InGaSSe₂ (space group R3m, #160) was studied in rVV10, where its average volume per atom equals 26 Å³ per atom. Within r2SCAN+SOC, ordered Al₀.₅In₀.₅P₀.₂₅As₀.₂₅Sb₀.₅ (space group Cm, #8) is found to have an average volume per atom of 28 Å³ per atom. Within PET-MAD-S 1.6 (machine-learned potential), Mo (space group Im-3m) (-1.5% uniaxial strain along [001]) is found to have an average volume per atom of 16 Å³ per atom. In experiments on unstrained Mo (Im-3m), the volume is 15.57 Å³/atom (diffraction). MgLiCuZn (space group F-43m) was studied in vdW-DF3-opt1, where its average volume per atom equals 15 Å³ per atom. Within DFT (PBEsol), In₃Sn (space group Pm-3m, #221) is found to have an average volume per atom of 26 Å³ per atom. Within DFT (PBEsol), Ba₃Ti₂O₇ (space group I4/mmm, #139) is found to have an average volume per atom of 14 Å³ per atom. Within AM05, PtAg (space group Pmmn, #59) is found to have an average volume per atom of 16 Å³ per atom. Y₄MnFeZn₂C₂ (space group I4/mmm, #139) was studied in DFT (PBEsol), where its average volume per atom equals 18 Å³ per atom. Within HISS, MgY₂Rh (space group P4/mmm, #123) is found to have an average volume per atom of 24 Å³ per atom. Within SevenNet-l3i5 (machine-learned potential), Sr₂TaNbO₇ (space group Cm, #8) is found to have an average volume per atom of 18 Å³ per atom. Sc2WMo (space group P4mm) was studied in r2SCAN meta-GGA, where its average volume per atom equals 20 Å³ per atom. BaAgGa₆ (space group P4/mmm, #123) was studied in DFT (PBEsol), where its average volume per atom equals 20 Å³ per atom.